| formula | symmetry | method | remark | top zone-centre optical mode [cm-1] | experiment |
|---|---|---|---|---|---|
| wurtzite magnesium monoxide | - | DFT-PBEsol | without LO-TO splitting | 526 | MgO (rocksalt, Fm-3m): highest zone-centre phonon 401 cm⁻¹ (powder, IR absorption) |
| B2SbN | #115 | PET-OMAD-S (machine-learned potential) | without LO-TO splitting | 864 | - |